Calculated properties

compound  space group  system  method  remark  V/N [Å3/atom]  lab value
Ti3S2Se2Te2  C2/m, #12  -  rev-vdW-DF2  -  23.2  -
In4GaPAs4  R3m, #160  -  PET-OMat-S (machine-learned potential)  -  27.8  -
PbVCSn  P3m1, #156  -  rev-vdW-DF2  -  20.1  -
L10 NiFe  P4/mmm  -  GGA-PBEsol  -  10.8  volume 11.49 Å³/atom (diffraction)
CoO  P42/mmc  -  MACE-MPA-0 (machine-learned potential)  -  11.5  CoO (Fm-3m): volume 9.71 Å³/atom (diffraction)
Mg2TiSiO6  R-3, #148  R-3 order with 100% unlike pairs  rigid-ion Morse (force field)  -  9.9  -
Hf2GeSiO8  C2, #5  -  GGA-PBE  -  23.8  -
ZrSi3O8  P3m1  -  r²SCAN  -  19.8  -
Mo2CoCu  Pmm2, #25  at 8 GPa  GGA-PBE  -  12.9  -
Ba2ZnBiSb  Ima2, #46  -1.2% biaxial strain in the (100) plane  DFT-LDA  -  33.5  -
YMnSi  P4/nmm, #129  -  GGA-PBEsol  -  17.7  -
ordered W0.25Mo0.75Se2  Pmm2, #25  +0.75% biaxial strain in the (010) plane  GFN1-xTB (tight binding)  doubtful: it relaxed to a cell whose proportions differ from the given one's by over 8%  20.0  -
Mg2CdO3  P-3m1, #164  -  GGA-PBEsol  -  10.6  -
CaPbTi2O6  P4/mmm  at 2 GPa  DFT-LDA  -  11.3  -
TaMo  P4/nmm, #129  -  EAM (force field)  -  16.7  -
MnSe  P63/mmc  at 8 GPa  GGA-PBEsol  not the ground state  15.1  MnSe (P63mc) at ambient pressure: volume 24.70 Å³/atom (diffraction)
PtRhCu2  R3m, #160  -  optB88-vdW  -  13.6  -
ordered In0.75Al0.25  I4/mmm, #139  -  GGA-PBE  -  24.9  -
HfTiAg  I4mm, #107  -  PET-MAD-S 1.6 (machine-learned potential)  -  18.8  -
Cd4Te3Se  P-43m  -  revTPSS  -  33.7  -
TiMoN2  P4/mmm, #123  -  GGA-PBEsol  -  9.6  -
RuCo3NiSi10  Cm, #8  -2% uniaxial strain along [010]  r²SCAN  -  13.0  -
CaCu5-type LaNi5  -  -  GGA-PBEsol  -  13.7  volume 14.42 Å³/atom (diffraction)
Sr3Ru2SnO9  Cmmm, #65  -1.5% biaxial strain in the (001) plane  GGA-PBE  -  12.7  -
AlNbO4  Imm2, #44  +3% biaxial strain in the (001) plane  GGA-PBE  -  17.2  -
K2TaNbS6  Fm-3m  -  GGA-PBE  -  23.1  -
SrPd2As2  I4/mmm, #139  -  GGA-PBE  -  20.4  -
Sn3STe2  P-3m1, #164  -  GGA-PBE  -  30.0  -
Ge5SSe2Te2  Cm, #8  -1.5% biaxial strain in the (001) plane  DFT-LDA  -  22.4  -
ThB6  Pm-3m, #221  -0.8% biaxial strain in the (001) plane  MACE-MPA-0 (machine-learned potential)  -  9.8  unstrained ThB6 (Pm-3m): volume 9.94 Å³/atom (diffraction)
InGa5N6  Cm, #8  -  GFN1-xTB (tight binding)  -  13.6  -
AgScNb2O7  I-4m2, #119  at 2.5 GPa  rVV10  -  14.1  -